First-principles data

Within PET-OMat-S (machine-learned potential), MgMn₃Te₄ in P4̄3m (remark: not the ground state) is found to have a minimum optical phonon frequency ω_min at the Γ point (imaginary modes negative) of 47.37 cm⁻¹. Within LDA, Sc6In2CN in P4/mmm is found to have a DOS near EF (about ±0.2 eV) of 0.393 states/eV per atom. AsTe in Fm3̄m (+2.4% shear deformation between [001] and [110]) was studied in PET-OMat-S (machine-learned potential), where its E_strained − E_unstrained equals 0.466 meV atom⁻¹ and its shearing stress equals 0.234 GPa. Within MACE-MPA-0 (machine-learned potential), Mn₂Au₃ in I4/mmm is found to have an elastic stiffness constant C44 of 54.59 GPa and a polycrystalline Poisson's ratio ν (Hill average) of 0.376. Within SevenNet-0 (machine-learned potential), CrCu₂ZnN in P4/mmm is found to have a volume of 11.8 Å³/atom. Within TM, Be₅Fe in F4̄3m is found to have a volume of 8.1 Å³/atom. 2H-MoTe2 in P63/mmc (+6.75% shear strain between [1-100] and [0001]) was studied in r2SCAN0, where its computed minimum vertical band gap equals 2.209 eV. When unstrained MoTe2 (P63/mmc) is measured, the smallest direct gap is 1.03 eV (room-temperature photoluminescence). LaInHgS₃ in Cmcm (uniaxially strained by -1% along [100]) was studied in HSE, where its computed band gap equals 1.26 eV. Within RPA@r2SCAN, NaTaO₂ in P6₃/mmc (remark: doubtful: it includes the strain energy of another functional's geometry) is found to have a ΔHf of -2.43 eV atom⁻¹. Within PBEsol+DMFT, Zr₄MoIr₃ in I4/mmm is found to have a maximum dynamically screened moment of a d shell in the paramagnetic state of 0.030 Bohr magnetons, a largest unscreened (instantaneous) d-shell local moment of 1.659 Bohr magnetons and a quasi-particle mass in units of the bare band mass of 1.011. Ni₇Sn in P6̄m2 was studied in GGA-PBEsol, where its computed band gap equals 0.00 eV. Within SevenNet-l3i5 (machine-learned potential), NiSi2 in Fm-3m is found to have a minimum optical phonon frequency ω_min at the Γ point (imaginary modes negative) of 262.8 cm⁻¹. Within r2SCAN-L, MgPt₂Si₂ in Cmcm (remark: doubtful: it includes the strain energy of another functional's geometry) is found to have a ΔHf of -0.59 eV atom⁻¹. Within PET-MAD-S 1.6 (machine-learned potential), FrRb2SbTe4 in I-42m is found to have a ΔHf of -0.81 eV atom⁻¹. Within r²SCAN, SrCu6F8 in R-3 (+2.25% biaxial strain in the (0001) plane) is found to have a perpendicular strain ε⊥ along the (0001) normal of -2.726 %. Within LAK, Au₂CuSn in Fm3̄m (under an applied pressure of 4 GPa) is found to have a volume of 18.3 Å³/atom. Within MVS, Co₆BGe₂ in P6̄2m is found to have a computed band gap of 0.00 eV. MoSeTe in Pm was studied in optB88-vdW, where its computed band gap equals 0.00 eV. Ge₈H₂₄N₆NiO₄ in P1̄ was studied in r2SCAN+rVV10, where its net magnetization equals 0.05 μB/atom. Within GGA-PBEsol, ZrGe₂Si₃N₈ in Cc is found to have a minimum optical phonon frequency ω_min at the Γ point (imaginary modes negative) of 105.6 cm⁻¹, a direction-averaged optical dielectric constant of 5.156 and a n∞ (orientational average) of 2.271. Within HSE, LiNbCoAl in F4̄3m is found to have a volume of 12.7 Å³/atom. VSe₂ (vanadium diselenide) in P3̄m1 (ferromagnetic (0001) planes stacked antiferromagnetically) was studied in MS-PBEl, where its DOS near EF (about ±0.4 eV) equals 0.579 states/eV per atom and its largest local magnetic moment (spin contribution) equals 1.168 Bohr magnetons. Within PET-MAD-S 1.6 (machine-learned potential), YAu₂Al₂ in I4/mmm is found to have an elastic stiffness constant C44 of 36.97 GPa, a polycrystalline Poisson's ratio ν (Hill average) of 0.374, a longitudinal acoustic velocity (polycrystalline average) of 4.006 km/s, an aggregate shear-wave velocity VS of 1.798 km/s and a Debye characteristic temperature from elastic data of 223.8 K. Within r²SCAN, TlAu2BiCl6 in R-3 is found to have a volume of 30.5 Å³/atom.